Calculated properties

Task: estimate the r2SCAN meta-GGA result for SrGaSn (P63/mmc).
Answer: volume 28 Å³/atom
Measurements on SrGaSn (P63/mmc) find a volume of 27.91 Å³/atom (diffraction).